Simulation summary

Compound; Symmetry; System; Method; Remark; Result; experimental value
Ti₃HfN₄; R3̄m; C_N (next to 3 Hf and 3 Ti), 1 in 16; DFT (r2SCAN); -; DOS near EF (about ±0.4 eV) 0.376 states/eV per atom; -
Cd₄SeS₂Te; Pm; -; PET-OMat-S (machine-learned potential); -; "S-wave velocity of the polycrystalline material 1.650 km s⁻¹; θD^el 179.0 K"; -
orthorhombic BaCl₂; Pnma; (001) surface, 9.4 Å film; PET-MAD-S 1.6 (machine-learned potential); -; E_surf 0.31 J m⁻²; -
Sb₄SeTe₅; -; Va_Te⁰ (site 1 of 3) in a sheet, 20-atom cell, from the pure elements; DFT-PBEsol; -; E_f 1.45 eV; -
Zn2PBr; P3m1; -; PBE+D3(BJ); -; "Hill-averaged shear modulus GH 14.64 GPa; E_VRH 38.85 GPa; elastic stiffness constant C11 94.49 GPa; elastic stiffness constant C12 48.17 GPa; elastic stiffness constant C13 10.22 GPa; elastic stiffness constant C33 47.16 GPa"; -
Pd₄Pt₂GeSi₂; Amm2; -; DFT (r2SCAN); -; DOS near EF (about ±0.2 eV) 0.204 states/eV per atom; -
MoB4; Immm; (110) surface, 15.2 Å film; DFT (r2SCAN); -; work function φ 5.12 eV; -
RhAl3; Pm-3m; -; DFT-PBEsol; -; "a-axis lattice constant 3.843 Å; ρ 5.379 g/cm³; mean NN distance 2.717 Å; shortest interatomic contact 2.717 Å"; -
MgGaInO₄; R3m; -; PBE+D3; -; calculated Eg 2.29 eV; -
C15 CaPt2; Fd-3m; Cu substituting for Pt, 1 in 16; DFT-PBE; -; DOS near EF (about ±0.4 eV) 0.594 states/eV per atom; -
Al₂Ga₃InP₆; R3; -; DFT-PBEsol; -; "a-axis lattice constant 6.738 Å; c-axis lattice parameter 19.25 Å"; -
HfZrAl6; I4mm; (100) surface, 6.0 Å film; PET-OMat-S (machine-learned potential); -; E_surf 1.61 J m⁻²; -
InAl₇P₃As₂Sb₃; Pm; -; DFT-PBEsol; -; E_f -0.27 eV atom⁻¹; -
TiZrSi₄; F222; Ta_Zr, 1 in 6; DFT (r2SCAN); -; "a-axis lattice constant 4.929 Å; unit-cell parameter b 8.459 Å; c-axis lattice parameter 8.728 Å; mean distance between the dopant and its 10 nearest neighbours 2.713 Å; lattice volume change on a per-atom basis -1.298 %"; -
NiPt2Fe3; C2/m; -; DFT-PBE; -; "mean separation ⟨d⟩ between nickel and its 12 closest neighbors 2.649 Å; mean separation ⟨d⟩ between platinum and its 12 closest neighbors 2.660 Å"; -
Cu₅Au₂Pd; P4/mmm; Ag_Au (next to 8 Cu and 4 Pd), 1 in 8; DFT-PBE; -; "a-axis lattice constant 3.912 Å; c-axis lattice parameter 7.287 Å; mean distance between the dopant and its 12 nearest neighbours 2.718 Å; lattice volume change on a per-atom basis -0.054 %"; -
wurtzite AlN; P63mc; (10-10) surface, 8.1 Å film; DFT (LDA); -; calculated minimum vertical band gap 2.734 eV; bulk AlN (P63mc): band gap = 6.02 eV
Al₂Ru; I4/mmm; (110) surface, 17.8 Å film; DFT-PBE; -; work function φ 4.38 eV; -
GaInSe₂; -; two-dimensional crystal; hybrid DFT (HSE06); -; calculated Eg 2.13 eV; -
TiHfB₂; Pmn2₁; (100) surface, 9.4 Å film; r2SCAN+SOC; -; calculated Eg 0.00 eV; -
AuAg₂Ca₃PSb₂; Pm; -; WC; doubtful: it includes the strain energy of another functional's geometry; ΔE_mix vs. P6̄ Ca₃Ag₃PSb₂ and P6̄ Ca₃Au₃PSb₂ -1.221 meV/atom; -
Pt₂GeSi; P4mm; Si_Ge⁰, 32-atom cell, from the pure elements; DFT-PBEsol; -; E_f -0.61 eV; -
Ag; -; (111) surface, 12.0 Å film; AM05; -; DOS near EF (about ±0.2 eV) 0.295 states/eV per atom; -
Pb₂Pd; I4/mcm; -; RPBE; -; volume per atom 25.6 Å^3/atom; volume = 22.95 Å³/atom (diffraction)